At the PBEsol level, substitutional strontium on the calcium site in hR6-calcium disilicide (1 of 8 replaced) shows a unit cell dimension a of 3.863 Å, a unit-cell parameter c of 30.07 Å, an avg. dopant–NN distance (7 neighbors) of 3.099 Å and a volumetric strain based on volume per atom of 1.380 %. According to PBEsol, 4H-Ag [P63/mmc] has a unit cell dimension a of 2.870 Å, a unit-cell parameter c of 9.365 Å, a mass per unit volume of 10.72 g cm⁻³, a nearest-neighbor distance averaged over all atoms of 2.868 Å and a smallest interatomic separation of 2.868 Å. Measurements on it find a = 2.886, c = 10 Å (diffraction). Measurements on Ag (Fm-3m) find a density of 10.5 g/cm³ (pure). According to PBEsol, Na3CuO2 [C2/c] has a unit cell dimension a of 7.930 Å, a b-axis lattice constant of 10.44 Å and a unit-cell parameter c of 5.276 Å. According to PBE, substitutional germanium on the arsenic site (site 1 of 4) in Ga2NAs [P3m1] (doped with 8.33% germanium) has a unit cell dimension a of 3.629 Å, a unit-cell parameter c of 24.27 Å, an avg. dopant–NN distance (4 neighbors) of 2.374 Å and a volumetric strain based on volume per atom of -0.348 %. According to PBE, ordered Ge0.25Si0.75O2 [Cmmm] has a unit cell dimension a of 6.051 Å, a b-axis lattice constant of 6.103 Å and a unit-cell parameter c of 5.495 Å. According to PBEsol, RbK5Cl6 [C2/m] has a unit cell dimension a of 7.684 Å, a b-axis lattice constant of 13.31 Å, a unit-cell parameter c of 7.682 Å, a mass per unit volume of 2.214 g cm⁻³, a nearest-neighbor distance averaged over all atoms of 3.096 Å and a β (conventional cell) of 109.5 °. At the r²SCAN level, substitutional zirconium on the sodium site in NaCu2 [Fd-3m] (1 of 8 replaced) shows a unit cell dimension a of 7.135 Å, an avg. dopant–NN distance (16 neighbors) of 2.960 Å and a volumetric strain based on volume per atom of -0.309 %. According to r²SCAN, HfTaNbC3 [Imm2] has a unit cell dimension a of 3.197 Å, a b-axis lattice constant of 4.524 Å, a unit-cell parameter c of 9.592 Å, a mass per unit volume of 11.69 g cm⁻³, a nearest-neighbor distance averaged over all atoms of 2.248 Å and a smallest interatomic separation of 2.233 Å. According to PBEsol, hexagonal Pd2Ge has a unit cell dimension a of 6.712 Å, a unit-cell parameter c of 3.391 Å, a mass per unit volume of 10.75 g cm⁻³, a nearest-neighbor distance averaged over all atoms of 2.523 Å and an average distance d_avg from Ge to the 9 nearest atoms of 2.583 Å. As measured, it has a = 6.712, c = 3.408 Å (Fe2P type) and a density of 10.69 g/cm³ (Fe2P type, X-ray density). According to PBE+D3(BJ), BiSbSe2 [P3m1] has a unit cell dimension a of 4.160 Å and a unit-cell parameter c of 22.41 Å. According to r²SCAN, As substituting for Pb in Sn2PbSi [P21/m] (1 in 8) has a unit cell dimension a of 7.816 Å, a b-axis lattice constant of 4.462 Å, a unit-cell parameter c of 7.818 Å, an avg. dopant–NN distance (4 neighbors) of 2.687 Å and a volumetric strain based on volume per atom of -1.195 %. According to PBEsol, ordered Sn0.125Ge0.125Si0.75 [P-42m] has a unit cell dimension a of 5.595 Å and a unit-cell parameter c of 5.604 Å. According to PBEsol, MgAg3 [I4/mmm] has a unit cell dimension a of 4.068 Å and a unit-cell parameter c of 8.196 Å. At the PBEsol level, Sn2GeSi5 [Cm] shows a unit cell dimension a of 8.072 Å, a b-axis lattice constant of 8.131 Å, a unit-cell parameter c of 5.738 Å and a β (conventional cell) of 90.22 °. According to PBE, substitutional gallium on the tin site in ordered Sn0.5Ge0.5 [R-3m] (1 of 14 replaced) has a unit cell dimension a of 4.349 Å, a unit-cell parameter c of 21.81 Å, an avg. dopant–NN distance (4 neighbors) of 2.596 Å and a volumetric strain based on volume per atom of -2.013 %. At the PBE+D3(BJ) level, Pb substituting for In (site 1 of 2) in In2Ga2SSe3 [P3m1] (12.5% Pb) shows a unit cell dimension a of 3.868 Å, a unit-cell parameter c of 16.40 Å, an avg. dopant–NN distance (4 neighbors) of 2.828 Å and a volumetric strain based on volume per atom of 1.709 %.